[GFN1-xTB (tight binding)] Al₃PAs₂ [P3m1, trigonal]: volume = 21.5 Å³/atom
[PET-OMat-S (machine-learned potential)] palladium nickel silicide (PdNiSi₂) [Pmn2₁, orthorhombic]: volume = 13.6 Å³/atom
[PET-MAD-S 1.6 (machine-learned potential)] ordered Cd₀.₅Zn₀.₅Se₀.₅Te₀.₅ [R3m, rhombohedral], -0.8% isotropic strain within the (0001) plane: volume = 28.4 Å³/atom
[SevenNet-l3i5 (machine-learned potential)] eta-diiron carbide, +3% isotropic strain within the (100) plane: volume = 9.8 Å³/atom
[DFT (r2SCAN)] HgZnS2 [P3m1]: volume = 22.6 Å³/atom
[PET-OMat-S (machine-learned potential)] LaYO3 [Cm], +1% biaxial strain in the (001) plane: volume = 15.7 Å³/atom
[rigid-ion Morse (force field)] zinc metasilicate [C2/m, monoclinic] (remark: doubtful: it relaxed to a cell whose proportions differ from the given one's by over 8%): volume = 10.8 Å³/atom; vs observed: ZnSiO3 (C2/c): volume 11.05 Å³/atom (diffraction)
[GFN1-xTB (tight binding)] ordered In₀.₅Ga₀.₅N [P3m1, trigonal], P = 2 GPa: volume = 14.7 Å³/atom
[DFT-PBEsol] ordered Ta₀.₁₂₅Nb₀.₈₇₅P [Fmm2, orthorhombic]: volume = 15.6 Å³/atom
[PET-OMAD-S (machine-learned potential)] Ge₃As₄ [P6₃/m, hexagonal]: volume = 26.0 Å³/atom
[GFN1-xTB (tight binding)] ordered AlP₀.₅As₀.₅ [P3m1, trigonal], +1% isotropic strain within the (0001) plane: volume = 21.8 Å³/atom
[PET-OMat-S (machine-learned potential)] hafnium monosilicide [P6₃/mmc, hexagonal], P = 3 GPa: volume = 19.6 Å³/atom; vs observed: HfSi (Pnma) at ambient pressure: volume 16.97 Å³/atom (diffraction)